DFT results

Q: What does HSE06 give for rhombohedral lanthanum fluoroselenide (R-3m)?
A: The computed bandgap energy is 3.05 eV.
Measurements on LaSeF (P4/nmm) find a band gap of 2.3 eV (powder, diffuse reflectance).

Q: What does SCAN+rVV10 give for rhombohedral B6Ge (R-3m)?
A: The computed bandgap energy is 0.00 eV.

Q: What does mBEEF give for cubic Rh7Ga (Fm-3m)?
A: The computed bandgap energy is 0.00 eV.

Task: estimate the HSEsol result for alpha-Bi2O3 (P21/c).
Answer: computed bandgap energy 3.13 eV
As measured, it has a band gap of 2.85 eV (α, monoclinic).

Task: estimate the HSE06 result for trigonal ZrTi3B2S2 (P3m1).
Answer: computed bandgap energy 0.00 eV

Q: What does HSEsol give for wurtzite zinc monoxide (strained +4.5% in shear between [0001] and [1-100])?
A: The computed bandgap energy is 2.34 eV.
Experiment gives unstrained ZnO (wurtzite, P63mc) a band gap of 3.37 eV.

Q: What does LDA give for cubic TiNbMoCo (F-43m)?
A: The computed bandgap energy is 0.00 eV.

Task: estimate the BLYP result for trigonal Y2Zn6In (P-3m1).
Answer: computed bandgap energy 0.00 eV

Q: What does HSE06 give for Zr2Co (I4/mmm)?
A: The computed bandgap energy is 0.00 eV.
Experimentally, Zr2Co (I4/mcm) has a band gap of 0 eV (a metal, no gap).

Task: estimate the HSE06 result for monoclinic MgHgZnSe3 (Cm).
Answer: computed bandgap energy 1.74 eV

Q: What does TM give for tetragonal AlHfTaO6 (P42nm)?
A: The computed bandgap energy is 2.89 eV.

Q: What does HSE06 give for NaZn2AlS4 (I-42m)?
A: The computed bandgap energy is 3.64 eV.

Q: What does HISS give for hexagonal ReCoGe (P63/mmc)?
A: The computed bandgap energy is 0.00 eV.

Q: What does DD-PBE0+SOC give for orthorhombic calcium indium oxide (Cmcm)?
A: The computed bandgap energy is 3.76 eV.
When CaIn2O4 (Pnma) is measured, the band gap is 3.2 eV (powder, approximate, RuO2-loaded photocatalyst).

Q: What does BEEF-vdW give for tetragonal Nb3TiCN3 (P4mm)?
A: The computed bandgap energy is 0.00 eV.

Q: What does HSE06+D3(BJ) give for AuNCO (Cmcm)?
A: The computed bandgap energy is 2.14 eV.